First-principles data

CaMgAu2Ga (space group F222) by DFT-PBEsol => density of states within about 0.4 eV of the Fermi level 0.444 states/eV per atom, highest zone-centre vibration of the computed cell 274.5 cm⁻¹
orthorhombic Ta2AlScO8 (space group Imm2, orthorhombic) by DFT-r2SCAN => hole mass (harmonic mean over directions) 2.010 m_e
rhombohedral Sn2Ge3SiN8 (space group R3m, rhombohedral) by HSE06+BSE => refractive index at 589 nm with excitons 2.571
hexagonal InMg7 (space group P-6m2, hexagonal) by DFT-PBEsol => lowest optical phonon at the zone centre (negative if imaginary) 88.18 cm⁻¹, resistivity from phonons at 300 K (in the basal plane) 8.264 μΩ cm, resistivity from phonons at 300 K (along c) 7.911 μΩ cm, electron-phonon coupling constant λ 0.324, electrons' mean free path at 300 K 14.58 nm
LiCO3 (space group R-3c) by MS2 => volume 9.5 Å³/atom
hexagonal CoGeN2 (space group P6_3/mmc, hexagonal) by PBEsol+DMFT => computed band gap 0.00 eV
tetragonal CuRh2Zr (space group P4/mmm, tetragonal) by vdW-DF-cx => formation energy -0.61 eV/atom
rhombohedral SnPb3S4 (space group R-3m, rhombohedral), +1.2% biaxial strain parallel to (0001) by DFT-r2SCAN => lattice constant a 4.247 Å, lattice constant c 40.62 Å, density 6.821 g/cm³, mean distance to the nearest neighbour 2.971 Å, shortest distance from S to its first shell of neighbours 2.936 Å, longest distance from S to its first shell of neighbours 2.997 Å
CoPdO2 delafossite, [11-20], [0001] shear strain component = +2.4% by revTPSS => density of states within about 0.2 eV of the Fermi level 0.157 states/eV per atom, mean Fermi velocity 5.372 10⁵ m/s
CuPt-ordered In0.5Al0.5P (space group R3m, rhombohedral), under uniaxial strain of -1% in the [0001] direction by DFT-PBEsol => energy relative to the unstrained cell 0.926 meV/atom, uniaxial stress, positive in tension -1.249 GPa
tetragonal InPtRhHf (space group I-4m2, tetragonal) by DFT-r2SCAN => density of states within about 0.2 eV of the Fermi level 0.252 states/eV per atom, mean Fermi velocity 3.480 10⁵ m/s, Drude plasma energy (mean over directions) 2.271 eV, Drude plasma energy (along c) 2.765 eV, resistivity times mean free path, ρλ (mean over directions) 44.18 10⁻¹⁶ Ω m², resistivity times mean free path, ρλ (along c) 32.83 10⁻¹⁶ Ω m²
hexagonal MgNaAs (space group P-6m2, hexagonal) by DFT-HSE06 => computed smallest direct gap 1.141 eV
tetragonal Na2KCsTe2 (space group P4mm, tetragonal) by DFT-r2SCAN (remark: without LO-TO splitting) => highest zone-center phonon 178 cm-1
trigonal Na6OSe2 (space group P-3m1, trigonal) by SCAN+rVV10 (remark: doubtful: the cell isn't fully relaxed) => hole mass (harmonic mean over directions) 0.764 m_e
PtS2 (space group R-3m), -2.4% biaxial strain in the (0001) plane by evGW0@r²SCAN => computed band gap 1.49 eV [lab value: unstrained PtS2 (P-3m1): band gap = 0.7 eV (powder, quoted from Hulliger)]
chalcopyrite zinc tin diarsenide, under uniaxial strain of -2.4% in the [001] direction by DFT-r2SCAN => volume 25.1 Å³/atom [lab value: unstrained ZnSnAs2 (I-42d): volume = 25.04 Å³/atom (diffraction)]